GdHf3Ti7AsO24 in P1 by r2SCAN => volume per atom 12 Å³/atom
TlLa4AlTiTa4O20 in P21 by r2SCAN => volume per atom 13 Å³/atom
AlTi2Nb26S48 in P-31m by r2SCAN => volume per atom 19 Å³/atom
Pt3GeO8 in C2/m by r2SCAN => volume per atom 10 Å³/atom
C40 MoSi2, ISPIN = 1 by r2SCAN => volume per atom 13 Å³/atom; vs measured: MoSi2 (I4/mmm): volume = 13.42 Å³/atom (diffraction)
Na2ThOs4Si2P2 in Immm by r2SCAN => volume per atom 16 Å³/atom
Au7Hg in I4/mmm by r2SCAN => volume per atom 18 Å³/atom
KZr2O2N in P63/mmc, no spin by r2SCAN => volume per atom 14 Å³/atom
AgCuHgSnS4 in I-4 by HSE06 => volume per atom 23 Å³/atom
Y23AgAl8O48 in P1 by r2SCAN => volume per atom 13 Å³/atom
Ni3GaSb in P-6m2 by r2SCAN+rVV10 => volume per atom 14 Å³/atom
TiMnSn4 in P6222 by r2SCAN => volume per atom 22 Å³/atom
Sr12Ca4BiAs3Te10 in R3m by r2SCAN+rVV10 => volume per atom 35 Å³/atom
Ba2PdSe in R-3m by r2SCANh => volume per atom 36 Å³/atom
Mg3Al2Ge3P8 in P-4 by r2SCAN => volume per atom 22 Å³/atom
Si(SO4)2 in Pnnm by HSE06 => volume per atom 11 Å³/atom